monoclinic BiCdO2Cl [P2_1/m] by PBE+D3 → ΔEf -1.26 eV atom⁻¹
pyrite-type RuS2 [Pa-3], at the r2SCAN geometry by r2SCANh → theoretical min. direct gap 1.90 eV [lab value: smallest direct gap = 1.85 eV]
defect chalcopyrite HgGa2Se4 [I-4] by HSEsol → theoretical Eg 1.85 eV [lab value: band gap = 1.95 eV (300 K, unpolarized, optical absorption)]
garnet-type Co3Al2Si3O12 by RPBE → a 11.673 Å [lab value: a = 11.46 Å (diffraction)]
NdPt2 [Fd-3m] by revPBE+D3 → average volume per atom 18.9 A^3/atom [lab value: volume = 18.98 Å³/atom (diffraction)]
BGO (Bi4Ge3O12) by optB88-vdW → K0 58 GPa
rock-salt RbF [Fm-3m] by rev-vdW-DF2 → TO(Γ) frequency 157 cm^-1 [lab value: zone-centre TO phonon = 156 cm⁻¹ (infrared reflectivity oscillator fit)]
α-Li2IrO3 [C2/m] by B3LYP (remark: without LO-TO splitting) → highest Γ-point phonon frequency 688 cm^-1 [lab value: highest zone-centre phonon = 640 cm⁻¹ (powder, micro-Raman)]
K2Ca(CO3)2 [R-3m] by revPBE → G_iso 16.7 GPa, polycrystalline elastic modulus E 41.5 GPa, isotropic Poisson's ratio 0.247, elastic modulus C11 87.5 GPa, elastic modulus C12 22.2 GPa, elastic modulus C13 9.5 GPa
monoclinic Zn2MoO4(TeO3) [P2_1] by r2SCANh → average volume per atom 14.1 A^3/atom [lab value: volume = 14.14 Å³/atom (293 K, diffraction)]
orthorhombic cesium magnesium tin selenide (Cs2MgSn3Se8) [P2_12_12_1] by PBE0 → theoretical min. direct gap 3.16 eV [lab value: band gap = 1.92 eV (orthorhombic)]
cubic Laves phase LaAl2 [Fd-3m] by MS2 → a 8.078 Å [lab value: a = 8.149 Å (powder XRD)]
monoclinic yttrium molybdenum oxide (Y2Mo4O15) [P2_1/c], at the r2SCAN geometry by HSE06 → theoretical min. direct gap 4.86 eV
tetragonal yttrium boride (YB4) [P4/mbm] by PBE → ΔEf -0.60 eV atom⁻¹ [lab value: formation enthalpy = -261.7 kJ/mol (UB4 type, 298 K, reaction calorimetry with Pt)]
dhcp La by optB88-vdW → spin moment of lanthanum 0.00 μ_B
bcc Cs by MS2 → average volume per atom 120.6 A^3/atom [lab value: volume = 110.45 Å³/atom (5 K, diffraction)]
β-MnS by vdW-DF-cx → average volume per atom 19.8 A^3/atom [lab value: volume = 21.95 Å³/atom (diffraction)]
triclinic AgPd(IO3)3 [P-1] by vdW-DF2 → average volume per atom 17.3 A^3/atom [lab value: volume = 15.61 Å³/atom (173 K, diffraction)]
spessartine (Mn3Al2Si3O12) by vdW-DF3-opt2 → a 11.646 Å [lab value: a = 11.64 Å (garnet)]
tetragonal copper iron selenide (CuFeSe2) [P-42m] by PBE0 → theoretical Eg 2.21 eV
fangite (Tl3AsS4) by RPBE (remark: it relaxed far from the starting structure) → ΔEf -0.32 eV atom⁻¹
rhombohedral bismuth manganese telluride (Bi2MnTe4) [R-3m] by LAK → ΔEf -0.26 eV atom⁻¹
orthorhombic barium zinc fluoride (BaZnF4) [Cmc2_1] by RPBE → a 4.282 Å, b 15.352 Å, lattice parameter c 6.070 Å [lab value: a = 4.191, b = 14.513, c = 5.835 Å (10 K, synchrotron powder diffraction, on the paper's own axes)]
Cu3N [Pm-3m] by SCAN (remark: without LO-TO splitting) → highest Γ-point phonon frequency 678 cm^-1 [lab value: Cu3N (cubic anti-ReO3, Pm-3m): highest zone-centre phonon = 629.1 cm⁻¹ (film, FTIR reflectivity and transmissivity)]
pyrochlore Y2Ti2O7 [Fd-3m], at the r2SCAN geometry by PBE0 → theoretical min. direct gap 5.25 eV
orthorhombic TmAu3 intermetallic [Pmmn] by PBE → a 5.011 Å, b 6.119 Å, lattice parameter c 5.130 Å [lab value: a = 5.068, b = 6.03, c = 4.93 Å (diffraction, on the paper's own axes)]
monoclinic K3Cr2P3S12 [P2_1/c] by rev-vdW-DF2 (remark: it relaxed far from the starting structure) → spin moment of chromium 2.62 μ_B
tetragonal gadolinium copper oxide (Gd2CuO4) [I4/mmm] by LDA → average volume per atom 12.1 A^3/atom [lab value: volume = 12.75 Å³/atom (diffraction)]
monoclinic CoPS3 [C2/m] by PBE0 → spin moment of cobalt 2.61 μ_B [lab value: ordered moment = 3.36 μB (for Co, at 4 K, by neutron diffraction, on a single crystal)]
orthorhombic RbY(TeO3)2 [Pnma] by vdW-DF3-opt2 → average volume per atom 17.4 A^3/atom [lab value: volume = 17.90 Å³/atom (298 K, diffraction)]
fluorite ZrO2 by r2SCAN0 → a 5.061 Å [lab value: a = 5.1 Å (fluorite)]
α′-Ga2S3 [Cc] by SCAN → average volume per atom 21.8 A^3/atom [lab value: volume = 21.34 Å³/atom (294 K, diffraction)]